WZnSrBaO₆ [F4̄3m] by HSE06 => calculated energy gap 4.52 eV; vs expt.: WZnSrBaO6 (Fm-3m): band gap = 3.5 eV (powder, 295 K, diffuse reflectance)